Computed values

compound  space group  case  measured  functional  calculated E_g [eV]
SrS  Fm-3m, no. 225  at the lattice parameters of SrSe  unstrained SrS (Fm-3m): band gap 4.1 eV (298 K)  GW (G0W0 from PBEsol)  4.2
In5GaSb6  C2/m, no. 12  applied [010]–[001] shear of +2.4%  -  PBEsol+D3  0.0
SnO2  -  two-dimensional (2D) nanosheet, at the lattice parameters of PtO2  -  DFT (PBEsol)  3.2
AlGa  P4/mmm  at 2 GPa  -  DFT (PBE)  0.0
CsAu  Pm-3m, no. 221  -2.25% axial strain along [111] at fixed cross-section  unstrained CsAu (Pm-3m): band gap 2.5 eV  DFT (r2SCAN)  1.2
Pa3Sb4  I-43d  -1% uniaxial strain along [110]  -  DFT (r2SCAN)  0.0
Ge4S2SeTe  Pm, no. 6  (001) in-plane biaxial strain of +1%  -  GW (G0W0 from PBE)  1.1
Ga2AlBP4  Pmm2, no. 25  -  -  HSE06@PBE  1.7
PtCu3Al8  C222, no. 21  (100) in-plane biaxial strain of -3%  -  RPBE  0.0
FeB-type LaSi  Pnma  at 2 GPa  LaSi (Pnma) at ambient pressure: band gap 0 eV (metallic, no gap)  DFT (PBEsol)  0.0
ordered Cd0.5Zn0.5O  Pmn2_1, no. 31  -  -  HSE06@PBE  1.5
zinc-blende ZnS  F-43m, no. 216  (001)-plane biaxial strain: +1%, cell clamped out of plane  unstrained ZnS (β, F-43m): band gap 3.54 eV (300 K)  DFT (PBE)  2.0
Mo3Si5C8  P3m1, no. 156  (0001) in-plane biaxial strain of +1.5%  -  DFT (r2SCAN)  0.0
cubic CsPbBr3  Pm-3m, no. 221  -2.4% uniaxial deformation along [111]  -  DFT (LDA)  1.0
Cd2SeTe  C2  -  -  HSE06@PBE  1.2
GeBi2Te4  -  two-dimensional (2D) nanosheet  -  DFT (r2SCAN)  1.2